DFT results

Crystal & Symmetry & Case & Functional & Remark & Result & measured \\
\hline
K8Se3S & No. 221 & - & DFT-PBEsol & - & mean electron effective mass 0.32 electron masses & - \\
NaSnAs & No. 186 & - & DFT (LDA) & - & formation energy -0.32 eV per atom & - \\
rock-salt ZrN & No. 225 & - & DFT (r2SCAN) & - & density of states within about 0.2 eV of the Fermi level 0.327 states/eV per atom; mean Fermi velocity 10.39 10⁵ m/s & - \\
MgZnSe2 & No. 156 & - & MS2 & - & volume 24.4 Å³ per atom & - \\
zinc-blende AlP & F-43m & +2.4% uniaxial strain along [001] & HSE06@PBE & - & calculated smallest direct gap 4.019 eV & unstrained AlP (F-43m): smallest direct gap = 3.6 eV (298 K) \\
Heusler LiNi2Sn & - & - & SCAN & - & formation energy -0.26 eV per atom & - \\
half-Heusler MgPdSb & - & - & PET-OMAD-S (machine-learned potential) & - & volume 20.5 Å³ per atom & - \\
CaNi2P2 & No. 139 & - & PET-OMAD-S (machine-learned potential) & - & volume 13.8 Å³ per atom & - \\
AlBN2 & No. 6 & strained +1.8% in shear between [010] and [100] & rev-vdW-DF2 & - & bulk modulus 137 GPa & - \\
HfNb3C4 & Pm-3m & - & DFT-PBEsol & - & formation energy -0.75 eV per atom & - \\
TiSiO4 & No. 119 & - & PBEsol+U & doubtful & mean electron effective mass 1.21 electron masses & - \\
Al & - & +0.8% isotropic strain within the (111) plane & DFT-PBEsol & - & lattice constant a 4.027 Å; density 2.744 g/cm³; mean distance to the nearest neighbour 2.834 Å; shortest distance from Al to its first shell of neighbours 2.834 Å; longest distance from Al to its first shell of neighbours 2.861 Å; strain normal to the (111) plane -0.650 % & unstrained Al (Fm-3m): density = 2.7 g/cm³ (cast); unstrained Al (fcc, Fm-3m): a = 4.049 Å \\
IrCuAl2 & No. 123 & - & DFT-PBEsol & - & density of states within about 0.2 eV of the Fermi level 0.268 states/eV per atom; mean Fermi velocity 7.135 10⁵ m/s; shear modulus (Hill average) 82.59 GPa; Young's modulus (Hill average) 215.1 GPa; elastic constant C11 266.6 GPa; elastic constant C12 134.6 GPa & - \\
CoGa3 & No. 123 & - & PET-OMat-S (machine-learned potential) & - & lowest optical phonon at the zone centre (negative if imaginary) -57.06 cm⁻¹ & - \\
KNa2CuO2 & I4mm & at 4 GPa & DFT (r2SCAN) & - & lattice constant a 4.491 Å; lattice constant c 8.948 Å; density 3.324 g/cm³; mean distance to the nearest neighbour 2.101 Å; shortest distance from O to its first shell of neighbours 1.773 Å; longest distance from O to its first shell of neighbours 1.773 Å & - \\
rock-salt ScN & No. 225 & biaxially strained by +2.25% in the (001) plane, cell otherwise fixed & DFT (r2SCAN) & - & energy relative to the unstrained cell 17.54 meV/atom; mean in-plane stress, positive in tension 10.30 GPa & - \\
w-BN & No. 186 & -0.8% isotropic strain within the (11-20) plane & DFT-PBEsol & - & bulk modulus 406 GPa & unstrained BN (wurtzite, P63mc): bulk modulus = 400 GPa (300 K) \\
GaBP2 & No. 156 & +2% isotropic strain within the (0001) plane & DFT-PBEsol & - & shear modulus (Hill average) 76.55 GPa; Young's modulus (Hill average) 182.2 GPa; elastic constant C11 191.5 GPa; elastic constant C12 41.14 GPa; elastic constant C13 34.40 GPa & - \\
Li & No. 229 & - & WC & - & volume 20.1 Å³ per atom & volume = 21.61 Å³/atom (293 K, diffraction) \\
TiWAlC & No. 187 & cell parameters taken from HfWAlC & DFT-PBEsol & doubtful: the k-mesh, or the interpolation on it, may be too coarse & electron-phonon coupling constant λ 0.516 & - \\
MgZnSSe & No. 156 & at 3 GPa & LDA (VWN) & - & hole mass (harmonic mean over directions) 0.500 m_e & - \\
marcasite-type RuAs2 & - & at 2 GPa & DFT-PBEsol & without LO-TO splitting & highest zone-center phonon frequency 311 cm⁻¹ & - \\
rock-salt CaSe & - & [001] axis strained uniaxially by +2.25% & optB88-vdW & - & volume 26.4 Å³ per atom & - \\
TiCu2Al & No. 225 & - & DFT (LDA) & - & density of states within about 0.2 eV of the Fermi level 0.405 states/eV per atom; mean Fermi velocity 5.155 10⁵ m/s & - \\